First-principles data

At the HSE06 level, carbon substituting for nitrogen (CN) in rhombohedral LaN₃O₆ (space group #160) (16.7% C doping) shows a calculated widest DOS gap near the Fermi level E_F of 2.872 eV, a calculated energy separation between the highest filled and lowest empty states of 2.872 eV, a total spin moment per cell of 1 μ_B and a largest local spin magnetic moment μ_spin of 0.175 μ_B.

At the PBEsol level, orthorhombic Pt₂MoSi₃ (space group #26) shows a mean density of states in a window of roughly ±0.4 eV centred on E_F of 0.212 states/eV per atom.

At the PBEsol level, alpha-GeTe (space group #160) ((0001) biaxial strain, ε_∥ = +1%) shows a lattice constant a of 4.197 angstrom and a c-axis length of 10.33 angstrom. When unstrained GeTe (rhombohedral distorted rocksalt, R3m) is measured, a = 4.165, c = 10.67 Å (309 K, hexagonal setting, neutron powder diffraction).

At the MACE-MPA-0 (machine-learned potential) level, orthorhombic AlGaN₂ (space group #26) shows an E_f of -1.00 eV/atom.